compound & symmetry & system & experiment & functional & remark & result \\
\hline
GaAlNAs & P3m1 & - & - & SevenNet-0 (machine-learned potential) & - & softest optical mode frequency at q = 0 (negative if unstable) 89.39 cm⁻¹ \\
CoPd$_{3}$SiGe$_{3}$ & Pm, no. 6 & - & - & revTPSS & - & theoretical band gap 0.0 eV \\
ordered In$_{0.25}$Ga$_{0.25}$Al$_{0.5}$N & P3m1, #156 & +1% biaxial strain in the (11-20) plane & - & GGA-PBEsol & - & out-of-plane strain ε$_{⊥}$ for the (11$\bar{2}$0) orientation -0.667 % \\
InSc$_{2}$AlN$_{4}$ & P2/m, no. 10 & - & - & r²SCAN & - & Voigt–Reuss–Hill shear modulus 133.6 GPa; VRH-averaged elastic modulus E 332.2 GPa; polycrystalline Poisson's ratio ν (Hill average) 0.244; longitudinal sound speed in the polycrystalline material 8.527 km/s; transverse acoustic velocity v$_{T}$ in polycrystalline form 4.965 km/s \\
Ca$_{2}$FeMoBi$_{4}$ & P$\bar{4}$m2, no. 115 & - & - & MACE-MPA-0 (machine-learned potential) & - & softest optical mode frequency at q = 0 (negative if unstable) -92.43 cm⁻¹ \\
YNbO$_{4}$ (yttrium niobate) & P2$_{1}$/c, no. 14 & +1.2% biaxial strain in the (001) plane & unstrained YNbO4 (C2/c): density = 5.52 g/cm³ & r²SCAN & - & cell length a 5.906 angstrom; unit-cell parameter b 5.030 angstrom; c 5.744 angstrom; ρ 5.114 g cm⁻³; nearest-neighbor distance averaged over all atoms 2.016 angstrom; shortest Y–neighbor distance in the first coordination shell 2.232 angstrom \\
ScMg2TaO6 & Pmm2 & - & - & GGA-PBEsol & - & ρ 4.199 g cm⁻³; nearest-neighbor distance averaged over all atoms 1.909 angstrom; cell length a 3.609 angstrom; unit-cell parameter b 5.627 angstrom; c 7.215 angstrom; Mg-site bond distance averaged over the first neighbor shell 2.120 angstrom \\
β-silicon carbide & - & - & - & LDA & doubtful: it includes the strain energy of another functional's geometry & relative total energy (P3m1 phase taken as zero) -771.5 meV/atom \\
W$_{3}$Ta$_{5}$ & P2/m, no. 10 & - & - & GGA-PBE & - & electronic DOS in a window of about ±0.2 eV centered on the Fermi energy 0.795 states/eV per atom \\
orthorhombic La-123 & - & at 5 GPa & - & r²SCAN & - & longest O–X distance (X = first-shell neighbor) 1.961 angstrom; ΔV/V -3.624 % \\
Sr$_{2}$ZrTiO$_{6}$ & P4/mmm, no. 123 & at 5 GPa & - & GGA-PBE & - & electron effective mass m* 0.61 m0 \\
Cs$_{4}$WSO$_{6}$ & P3, no. 143 & - & - & LDA & doubtful & direction-averaged hole mass m$_{h}$ (harmonic mean) 1.277 m0 \\
ZrSeTe & - & sheet & - & r²SCAN & - & electronic DOS in a window of about ±0.2 eV centered on the Fermi energy 0.187 states/eV per atom \\
SnGeO2 & Cmc21 & at 1.5 GPa & - & optB88-vdW & - & theoretical min. direct gap 1.871 eV \\
h-boron nitride & P6$_{3}$/mmc, no. 194 & +1.5% biaxial strain in the (0001) plane, other dimensions held & unstrained BN (hexagonal, P63/mmc): band gap = 6.4 eV (approximate) & HSE06@PBE & - & theoretical band gap 4.7 eV \\
ordered Al$_{0.75}$In$_{0.25}$As & P$\bar{4}$3m, no. 215 & - & - & GW (G₀W₀@PBE) & - & theoretical band gap 1.9 eV \\
ordered In$_{0.5}$Ga$_{0.5}$P & P3m1, no. 156 & - & In0.5Ga0.5P (phase not stated): band gap = 1.86 eV (lattice-matched to GaAs; varies with ordering) & PBE0 & - & theoretical band gap 2.2 eV \\
PbSiGe2 & P3m1 & -2% biaxial strain in the (11-20) plane & - & GGA-PBEsol & - & cell length a 4.114 angstrom; c 13.59 angstrom; ρ 6.226 g cm⁻³; nearest-neighbor distance averaged over all atoms 2.478 angstrom; shortest Pb–neighbor distance in the first coordination shell 2.597 angstrom; longest Pb–X distance (X = first-shell neighbor) 2.693 angstrom \\
defect chalcopyrite cadmium gallium selenide & - & -1% biaxial strain in the (001) plane & - & PET-OMat-S+D3(BJ) (machine-learned potential) & - & strain energy 0.673 meV/atom; mean in-plane normal stress in the tension-positive convention -0.430 GPa \\
Lu$_{4}$Ti$_{3}$O$_{12}$ & R$\bar{3}$, no. 148 & - & - & SevenNet-l3i5 (machine-learned potential) & - & Voigt–Reuss–Hill shear modulus 85.88 GPa; VRH-averaged elastic modulus E 218.3 GPa; elastic stiffness constant C$_{11}$ 336.9 GPa; elastic stiffness constant C$_{12}$ 164.4 GPa; elastic stiffness constant C$_{13}$ 100.4 GPa; elastic stiffness constant C$_{33}$ 161.4 GPa \\
ordered Sn$_{0.5}$Si$_{0.5}$O$_{2}$ & Pmn2$_{1}$, no. 31 & +1.2% biaxial strain in the (001) plane & - & GGA-PBE & - & longest Si–X distance (X = first-shell neighbor) 1.937 angstrom; out-of-plane strain ε$_{⊥}$ for the (001) orientation -1.231 % \\
ordered Mg$_{0.5}$Zn$_{0.5}$O & Pmc2$_{1}$, no. 26 & -2% uniaxial strain along [100] & - & GGA-PBEsol & - & mean atomic volume 12 Å³ per atom \\
Ta$_{6}$Cr$_{7}$ & R$\bar{3}$m, no. 166 & - & - & MACE-MPA-0 (machine-learned potential) & - & mean atomic volume 15 Å³ per atom \\
Cu$_{3}$Pt & Fm$\bar{3}$m, no. 225 & - & Cu3Pt (disordered fcc (A1), Fm-3m): band gap = 0 eV (metallic, no gap) & GGA-PBEsol & - & theoretical band gap 0.0 eV \\
HfSnS4 & R-3m & - & - & GGA-PBE & - & ρ 5.304 g cm⁻³; nearest-neighbor distance averaged over all atoms 2.661 angstrom; cell length a 4.451 angstrom; c 23.29 angstrom; average of the 10 shortest interatomic distances from the S site 3.074 angstrom \\
cubic molybdenum trioxide & - & on the lattice of ReO3 & unstrained MoO3 (Pnma): Debye temperature = 340 K (calorimetric, specific heat) & GGA-PBEsol & - & Voigt–Reuss–Hill shear modulus 119.2 GPa; VRH-averaged elastic modulus E 307.3 GPa; elastic stiffness constant C$_{12}$ 55.61 GPa; elastic stiffness constant C$_{44}$ 61.41 GPa; transverse acoustic velocity v$_{T}$ in polycrystalline form 5.164 km/s; Debye temperature Θ$_{D}$ from the average sound velocity 722.6 K \\
KO$_{3}$Br & R3m, no. 160 & - & volume = 16.95 Å³/atom (diffraction) & CHGNet 0.3.0 (machine-learned potential) & - & mean atomic volume 19 Å³ per atom \\
WMoO6 & P4/nmm & -1% biaxial strain in the (001) plane & - & r²SCAN & - & out-of-plane strain ε$_{⊥}$ for the (001) orientation 1.202 % \\
Ge2As2Te5 & P-3m1 & - & - & GLLB-SC & doubtful: the k-points may have missed a band edge, or a crossing of bands & theoretical band gap 0.5 eV \\
La$_{2}$ZnVO$_{6}$ & P4/mmm, no. 123 & - & - & rSCAN & - & electronic DOS in a window of about ±0.2 eV centered on the Fermi energy 0.277 states/eV per atom; degree of spin polarisation around E$_{F}$ 86.63 %; maximum site-projected spin moment 1.055 μB \\
cubic perovskite barium titanate & - & -0.8% biaxial strain in the (001) plane & - & GGA-PBEsol & - & softest optical mode frequency at q = 0 (negative if unstable) -197.6 cm⁻¹ \\
ordered Ta$_{0.5}$Nb$_{0.5}$P & Imm2, no. 44 & +2% biaxial strain in the (001) plane & - & PET-OMAD-S (machine-learned potential) & - & mean atomic volume 16 Å³ per atom \\